Computed values

crystal; space group; case; theory; remark; result; observed
monoclinic lead metastannate(100) surface; C2/m; thickness t = 12.5 Å; hybrid DFT (HSE06); -; calculated smallest direct gap 3.182 eV; bulk PbSnO3 (Fd-3m): band gap 2.8 eV (powder, UV-vis diffuse reflectance)
Cu3BiO4; Pm-3n; -; r²SCAN+SOC; -; density of states within about 0.4 eV of the Fermi level 0.413 states/eV per atom; -
CaTi2IrO8; Cmmm; neutral Ir-on-Ti antisite, 24-atom cell, from the pure elements; DFT (r2SCAN); -; formation energy 6.9 eV; -
Cs2AuAs; Cmcm; -; hybrid DFT (HSE06); -; formation energy -0.5 eV/atom; -
Cs2 F5 Mo1 O1; -; (100) surface slab, roughly 10 Å in thickness, a {110} face of the cubic parent, outermost fluorine substituted with chlorine; DFT (PBEsol); -; largest spin moment on one atom 0.504 μB; -
orthorhombic Hf1 Ir1 Ru1 Sc1; Imm2; -; DFT (r2SCAN); -; "lattice constant a 4.560 Å; lattice constant b 4.561 Å; lattice constant c 6.438 Å; density 12.82 g/cm³; mean distance to the nearest neighbour 2.791 Å; mean distance from Hf to its 8 nearest neighbours 2.791 Å"; -
monoclinic Al3 Ga2 Mg2; C2/m; -; PET-MAD-S 1.6 (machine-learned potential); without LO-TO splitting; highest zone-center phonon 320 cm-1; -
monoclinic Bi1 F5 Sr1; C2/c; -; hybrid DFT (HSE06); -; shortest distance between two atoms 2.340 Å; -
monoclinic Al2 K1 Nb1 O6; C2/c; neutral O monovacancy (site 2 of 3), 40-atom supercell, referenced to the pure elements; DFT (PBEsol); -; formation energy 6.3 eV; -
orthorhombic Cu5 Sc6 Zn1; Cmmm; -; DFT (PBEsol); -; lowest optical phonon at the zone centre (negative if imaginary) 51.90 cm⁻¹; -
Sc6Ge2PS3; P-1; O substituting for S (site 1 of 2), 1 in 9; HISS; -; density of states within about 0.4 eV of the Fermi level 0.170 states/eV per atom; -
orthorhombic C5 Ge1 Si6; C222; C-site P (site 3 of 3), site fraction 1/20; hybrid DFT (HSE06); doubtful: it includes the strain energy of another functional's geometry; substitution energy 0.8 eV; -